According to r2SCAN, copper disulfide (CuS<sub>2</sub>) in P-3 has a volume of 18.0 Å³/atom. Measurements on CuS2 (P21) find a volume of 15.46 Å³/atom (293 K, diffraction).
According to r2SCAN, ZrVS<sub>2</sub> in P6<sub>3</sub>/mmc has a formation energy of -1.56 eV/atom.
At the r2SCAN level, BaThO3 in R-3c shows an electronic permittivity by r2SCAN of 4.00.
At the r²SCAN+U level, La<sub>2</sub>MnSiO<sub>6</sub> in R-3 shows a largest atomic moment of 4.18 μB, a magnetisation of 0.00 T and a lead of parallel spins over the best other order of -7 meV per magnetic atom.
At the r2SCAN level, BaSr2Cl6 in Immm shows an electronic permittivity by r2SCAN of 2.80.
At the r2SCAN level, AcOF in P4/nmm shows a density of 8.08 g/cm³, an energy above competing phases of -59 meV/atom and a cohesive energy of 6.55 eV/atom. In experiments on AcOF (Fm-3m), the density is 8.28 g/cm³ (298 K).
According to r2SCAN, RbLuSe<sub>2</sub> in P6<sub>3</sub>/mmc has a density of 5.84 g/cm³, an energy above competing phases of 32 meV/atom and a cohesive energy of 4.46 eV/atom.
According to PBE, Gd2NiCu3 in Pmc21 has a shear modulus of 23 GPa and a Young's modulus of 63 GPa.
According to r²SCAN+rVV10, TlNbSe<sub>2</sub> in P-6m2 has a density of 7.67 g/cm³, a cohesive energy of 4.45 eV/atom and a states at Fermi level of 0.484 per eV per atom.
According to a fit to the RPA's screening (on r²SCAN's bands), Cs2LuAlO4 in I-4 has an inverse range of the screening of 1.31 Å⁻¹.
According to PBE against the same mixture, NaNi<sub>2</sub>GeO<sub>6</sub> in C2/m (compare: mixture) has an energy in PBE above the mixture of its competing phases of -14 meV per atom.
According to r²SCAN+U, CaCu<sub>3</sub>Co<sub>4</sub>O<sub>12</sub> in Im-3 has a net magnetic moment of 0.02 μB/atom.
At the r2SCAN level, Pd<sub>2</sub>B in I4<sub>1</sub>/amd shows a volume of 13.2 Å³/atom. In the lab, Pd2B (Pnnm) shows a volume of 12.47 Å³/atom (diffraction).
At the r2SCAN level, pentalithium gallate (Li<sub>5</sub>GaO<sub>4</sub>) in P-4m2 shows a formation energy of -2.05 eV/atom.
According to HSE06, orthorhombic potassium dihydrogen phosphate has a net magnetic moment of 0.00 μB/atom.
According to r²SCAN+U, CrCoMgO4 in Imma, #74 has a volume of 9.9 Å³/atom.
At the r2SCAN level, KPbNbTcO<sub>6</sub> in F-43m shows a volume of 12.7 Å³/atom.
At the r2SCAN level, Zr<sub>2</sub>FeOs<sub>3</sub> in P6<sub>3</sub>/mmc shows a formation energy of -0.38 eV/atom.
At the r²SCAN+rVV10 level, MnSnO<sub>4</sub> in Pnc2 shows a volume of 10.4 Å³/atom.
At the r²SCAN+rVV10 level, SrV2O6 in Cmc21 (no spin) shows a computed band gap of 2.81 eV.
According to r2SCAN, Pr2WN4 in Fd-3m has a formation energy of -0.99 eV/atom.
At the PBEsol+DMFT at 600 K, paramagnetic level, Rb2CrO3 in Pbcn shows a largest instantaneous local moment along one axis by DMFT of 2.32 μB, a paramagnet's largest lasting local moment along one axis by DMFT of 2.0 μB and a gap of the paramagnet by DMFT of 1.0 eV.
At the HSE06+D3 level, Ag<sub>2</sub>TiSe<sub>3</sub> in Cmm2 shows a formation energy of -0.53 eV/atom.
According to r2SCAN, Na<sub>3</sub>Co<sub>3</sub>Ge<sub>2</sub>O<sub>10</sub> in C2/m has a volume of 10.6 Å³/atom.
According to r²SCAN+U, CoGeF8 in Imm2 (element: Li) has a mean voltage of filling it with Li of 6.96 V and a capacity on filling it with Li of 92 mAh/g.
According to r2SCAN, lithium hexafluorozirconate (Li<sub>2</sub>ZrF<sub>6</sub>) in P4<sub>2</sub>/mnm has a net magnetic moment of 0.00 μB/atom.
At the r²SCANh level, NaNbO3 in R3c shows a volume of 11.9 Å³/atom. In experiments on it, the volume is 11.93 Å³/atom (84 K, diffraction).
At the r2SCAN level, Bi<sub>2</sub>Mn<sub>2</sub>Te<sub>5</sub> in P-3m1 shows a volume of 31.3 Å³/atom.
At the HSE06 level, AgTaXe<sub>2</sub>I<sub>6</sub> in Fm-3m shows a formation energy of -0.26 eV/atom.
According to r2SCAN, SbAsO4 in P21/c has a formation energy of -1.30 eV/atom.
According to r²SCAN+D4, S2Br2 in Aea2 has a computed least direct gap of 2.36 eV.
At the r2SCAN level, TaMn<sub>4</sub>Co<sub>10</sub>Ge<sub>5</sub> in I4/m shows a net magnetic moment of 1.15 μB/atom.